Simulation summary

Compound & Symmetry & Case & Method & Remark & Result & experiment \\
\hline
trigonal Ga$_{3}$Al$_{3}$N$_{5}$As & P3m1, no. 156 & neutral vacant Ga site (Va$_\text{Ga}$) (site 2 of 3), 48-atom cell & PBEsol & - & density of states within about 0.4 eV of the Fermi level 0.075 states/eV per atom & - \\
tetragonal PuRh$_{2}$Si$_{2}$ & I4/mmm, no. 139 & Ga on the Si site (Ga$_\text{Si}$), 1 in 10 & LDA & not the ground state & density of states within about 0.4 eV of the Fermi level 1.651 states/eV per atom; spin polarisation near the Fermi level 72.53 %; net spin moment of the cell 26.55 μB; largest spin moment on one atom 4.837 μB & - \\
monoclinic CrAlSe$_{3}$ & P2$_{1}$/m, no. 11 & isolated sheet, 1 layer & HISS & doubtful & electron effective mass 0.94 m_e & - \\
(110) tetragonal TaPt surface & P4/mmm, no. 123 & 9.9 Å film & HSE06 & - & work function 4.58 eV & - \\
trigonal HfZrVS$_{6}$ & P312, no. 149 & - & HISS & doubtful: the cells may be in different spin or electronic states, so their differences needn't come from the stated change & calculated band gap 0.00 eV & - \\
monoclinic ordered Hf$_{0.6}$Ti$_{0.4}$SSe & Cm, no. 8 & isolated sheet, 2 layers & rVV10 & - & electron affinity 5.59 eV & - \\
(010) orthorhombic CdTe surface & Pbca, no. 61 & 9.2 Å film & r2SCAN & - & ionization potential 5.69 eV & CdTe (F-43m): ionisation energy 5.8 eV \\
rhombohedral Ti$_{2}$AgAl$_{3}$ & R$\bar{3}$m, no. 166 & neutral vacant Ag site (Va$_\text{Ag}$), 24-atom cell & MS-PBEl & - & density of states within about 0.4 eV of the Fermi level 0.544 states/eV per atom; spin polarisation near the Fermi level -28.69 % & - \\
zinc-blende InP & F-43m & - & r2SCAN & - & lattice constant a 5.907 Å & a = 5.869 Å (cubic) \\
(111) Pd surface & - & 17.9 Å film & PBEsol & - & work function 5.37 eV & work function 5.55 eV ((111) face) \\
(100) orthorhombic CaVO$_{3}$ surface & - & 10.6 Å film & r2SCAN+D3(BJ) & - & magnetic moment 0.20 μB/atom & - \\
1T'-TaTe$_{2}$ & C2/m, no. 12 & Sb on the Te site (Sb$_\text{Te}$) (site 3 of 3), 1 in 18 & r2SCAN+SOC & - & density of states within about 0.4 eV of the Fermi level 0.397 states/eV per atom & - \\
(100) tetragonal ordered Ba$_{0.5}$Sr$_{0.5}$ZrO$_{3}$ surface & I$\bar{4}$2m, no. 121 & 11.6 Å film & PBEsol & - & ionization potential 5.85 eV & - \\
(11$\bar{2}$0) hexagonal ordered Ta$_{0.5}$Nb$_{0.5}$N surface & P$\bar{6}$m2, no. 187 & 7.3 Å film & r2SCAN & - & work function 4.37 eV & - \\
(100) tetragonal Rb$_{3}$O$_{4}$F surface & I4/mmm, no. 139 & 6.1 Å film & r2SCAN+D3(BJ) & doubtful: it includes the strain energy of another functional's geometry & surface energy 0.42 J/m2 & - \\
trigonal CoS$_{2}$O$_{6}$F$_{2}$ & P$\bar{3}$, no. 147 & isolated sheet, 1 layer & r2SCAN+rVV10 & - & mean distance to the nearest neighbour 1.524 Å; height between the outermost atoms 6.204 Å; lattice constant a 4.925 Å & - \\
C15 ZrMo$_{2}$ & - & neutral vacant Zr site (Va$_\text{Zr}$), 24-atom cell, Zr-rich & HSE06 & doubtful: it includes the strain energy of another functional's geometry & formation energy 6.50 eV & - \\
(010) orthorhombic La$_{2}$InGe surface & Amm2, no. 38 & 13.9 Å film & HSE06 & doubtful: it includes the strain energy of another functional's geometry & surface energy 1.08 J/m2 & - \\
MgHfZn & - & (100) surface slab, about 8 Å thick & HSE06 & doubtful: this k-mesh is coarse for a metal & work function 3.50 eV & - \\
(10$\bar{1}$0) hexagonal Ti$_{3}$In$_{3}$Al$_{2}$ surface & P$\bar{6}$2m, no. 189 & 19.2 Å film & MS0 & - & work function 3.88 eV & - \\
(110) cubic TiVRuSn surface & F$\bar{4}$3m, no. 216 & 11.1 Å film & LDA & - & magnetic moment 0.61 μB/atom & - \\
(010) monoclinic CaBiO$_{2}$Cl surface & P2$_{1}$/m, no. 11 & 8.2 Å film & PBEsol & - & ionization potential 5.82 eV & - \\
Y3CuAl5 & P-62m & (10-10) surface, 12.0 Å film & PBEsol & - & work function 3.40 eV & - \\
tetragonal Zr$_{4}$CuGa & P4/mcc, no. 124 & - & MACE-MPA-0 (machine-learned potential) & - & shear modulus (Hill average) 26.32 GPa; Young's modulus (Hill average) 72.19 GPa; elastic constant C11 124.0 GPa; elastic constant C12 95.10 GPa; elastic constant C13 71.46 GPa; elastic constant C33 121.9 GPa & - \\